First-principles data

r²SCAN+rVV10 gives PtCuCo<sub>2</sub>W<sub>2</sub>Ti<sub>2</sub> (#69) a density of states within about 0.4 eV of the Fermi level of 0.866 states/eV per atom.

r2SCAN meta-GGA gives ZrHf<sub>3</sub>GeSi (#5) a volume of 19.1 Å³ per atom.

SCAN+rVV10 predicts that AsSb3STe5 (R3m) has an electron effective mass of 0.10 electron masses.

SevenNet-0 (machine-learned potential) predicts that AlTi<sub>3</sub>Zr<sub>2</sub> (#166) has a shear modulus (Hill average) of 14.33 GPa, a Young's modulus (Hill average) of 40.97 GPa, an elastic constant C11 of 117.2 GPa, an elastic constant C12 of 96.04 GPa, an elastic constant C13 of 84.56 GPa and an elastic constant C33 of 116.4 GPa.

DFT (PBEsol) predicts that IrNbGe (#187) has a phonon-limited resistivity at 300 K of 22.6 μΩ cm.

DFT (PBEsol) gives RuFe<sub>5</sub> (#65) (remark: without LO-TO splitting) a highest zone-center phonon of 318 cm⁻¹.

DFT (PBEsol) predicts that xenotime-type lutetium orthophosphate (-1.5% uniaxial strain along [001]) has a lowest optical phonon at the zone centre (negative if imaginary) of 110.5 cm⁻¹, a mean lattice thermal conductivity at 300 K of 14.89 W/(m K), a lattice thermal conductivity across the c axis at 300 K of 13.28 W/(m K), a lattice thermal conductivity along the c axis at 300 K of 18.10 W/(m K) and a mean lattice thermal conductivity at 300 K with a single isotope of each element of 14.90 W/(m K). Experimentally, unstrained LuPO4 (I41/amd) has a thermal conductivity of 11.97 W/(m K) (polycrystal, 98% dense, 293 K, from thermal diffusivity and specific heat).

PET-OMat-S (machine-learned potential) predicts that Mg<sub>6</sub>GeO<sub>8</sub> (#225) (at 6 GPa) has a volume of 9.8 Å³ per atom.

r2SCAN meta-GGA predicts that InAl3Sb2As2 (R3m) has a hole mass (harmonic mean over directions) of 0.179 m_e.

rev-vdW-DF2 predicts that CdPb3Se2STe (Cm) has an electron effective mass of 0.22 electron masses.

rVV10 gives AuF (gold(I) fluoride) (#139) a lowest optical phonon at the zone centre (negative if imaginary) of 38.59 cm⁻¹.

rVV10 gives WHfV<sub>2</sub>S<sub>8</sub> (#25) (remark: without LO-TO splitting) a highest zone-center phonon of 382 cm⁻¹.

DFT-LDA gives In2HfN2 (R-3m) (remark: doubtful: it includes the strain energy of another functional's geometry) a formation energy of -0.82 eV per atom.

r²SCAN+rVV10 predicts that Mo<sub>2</sub>SSe<sub>2</sub>Te (#156) (on the lattice of Hf2SSe2Te) (remark: without LO-TO splitting) has a highest zone-center phonon of 266 cm⁻¹.

HSE06 hybrid DFT predicts that GaVO<sub>4</sub> (gallium vanadate) (#63) has a theoretical band gap of 4.76 eV.

rev-vdW-DF2 predicts that ZrTa (P4/nmm) has a volume of 20.3 Å³ per atom.

HSE12+SOC gives Hf2Ga (I4/mcm) a density of states within about 0.2 eV of the Fermi level of 0.656 states/eV per atom.

rSCAN predicts that TiTaNbRh (F-43m) (remark: doubtful: it includes the strain energy of another functional's geometry) has a formation energy of -0.36 eV per atom.

MS0 gives SnSc<sub>2</sub> (#194) a formation energy of -0.60 eV per atom.

r²SCAN+SOC gives chalcopyrite cadmium silicon phosphide (remark: doubtful: it includes the strain energy of another functional's geometry) a formation energy of -0.29 eV per atom. In experiments on it, the formation enthalpy is -108.8 kJ/mol.

r2SCAN meta-GGA predicts that Ta<sub>2</sub>CO (#156) (on the lattice of Ta2CN) has a resistivity from phonons at 300 K (in the basal plane) of 36.29 μΩ cm, a resistivity from phonons at 300 K (along c) of 101.9 μΩ cm, an electron-phonon coupling constant λ of 0.289 and an electrons' mean free path at 300 K of 9.699 nm.

vdW-DF2 predicts that Ni<sub>2</sub>Nb<sub>3</sub>Ta (#38) (-1.6% biaxial strain in the (100) plane) has a density of states within about 0.2 eV of the Fermi level of 0.822 states/eV per atom.

optB88-vdW predicts that Mo<sub>3</sub>Hf (#123) has a volume of 16.9 Å³ per atom.

EV93 predicts that Sr<sub>6</sub>SSe<sub>3</sub>Te<sub>2</sub> (#12) has a hole mass (harmonic mean over directions) of 0.502 m_e.